Simulation summary

At the PBE level, scheelite-type PbWO4 (space group I41/a) shows a calculated bandgap energy of 3.31 eV. In the lab, PbWO4 (I41/a) shows an optical gap of 4.3 eV (exciton peak from polarized reflectivity).
At the LDA level, a (111)-oriented surface of bcc tantalum (7.6 Å thick) shows a calculated bandgap energy of 0.00 eV. Experiment gives bulk Ta (Im-3m) a band gap of 0 eV (a metal, no gap).
At the r2SCAN level, a (010)-oriented surface of ordered Ge0.5Si0.5O2 (space group Cmmm) (12.3 Å thick) shows a calculated bandgap energy of 3.16 eV.
According to PBE, a (11-20)-oriented surface of copper indium sulfide (CuInS2) (space group P63/mmc) (5.9 Å thick) has a calculated bandgap energy of 1.05 eV. Experimentally, bulk CuInS2 (I-42d) has a band gap of 1.5 eV (optical absorption and thermoreflectance).
At the PBEsol level, a (100) film of Zr4PtZn (about 11 Å thick ({001} on the underlying tetragonal axes)) shows a calculated bandgap energy of 0.00 eV.
According to HSEsol, La2FeAlO6 (space group R-3) (remark: not the ground state) has a calculated bandgap energy of 3.64 eV.
At the LDA level, an atomically thin sheet of WSSe (space group P-3m1) (4L) shows a calculated bandgap energy of 0.79 eV. Measurements on WSSe (P3m1) find an optical gap of 1.89 eV (film, 1 layer, 4 K, reflectance contrast and photoluminescence).
According to PBE+D3(BJ), a sheet of ScSbSeTe2 (space group R3m) (3 layers) has a calculated bandgap energy of 0.00 eV.
At the LDA (VWN) level, lutetium sulfide (Lu2S3) (space group R-3c) shows a calculated bandgap energy of 2.20 eV. When it is measured, the band gap is 3.2 eV.
According to HSE06, a (11-20)-oriented surface of ordered KCl0.5Br0.5 (space group R-3m) (8.8 Å thick) has a calculated bandgap energy of 5.30 eV.
At the LDA level, ordered Na0.5Li0.5NbO3 (space group R3) shows a calculated bandgap energy of 4.01 eV.
According to BLYP+D3(BJ), a slab cut parallel to the (110) plane of aluminum arsenide (AlAs) (around 10 angstroms thick, outermost arsenic swapped out for nitrogen) has a calculated bandgap energy of 0.00 eV.
At the PBE level, an atomically thin sheet of Hf2ZrS6 (space group P-31m) (4L) shows a calculated bandgap energy of 0.97 eV.
At the PBEsol level, the (010) surface of Cd3SeTe2 (space group Imm2) (13.5 Å film) shows a calculated bandgap energy of 1.06 eV.
At the PBEsol level, a (001)-oriented surface of tetragonal gamma-lithium aluminate (7.8 Å thick) shows a calculated bandgap energy of 3.78 eV.
At the MS2 level, PbGe (space group F-43m) shows a calculated bandgap energy of 0.00 eV.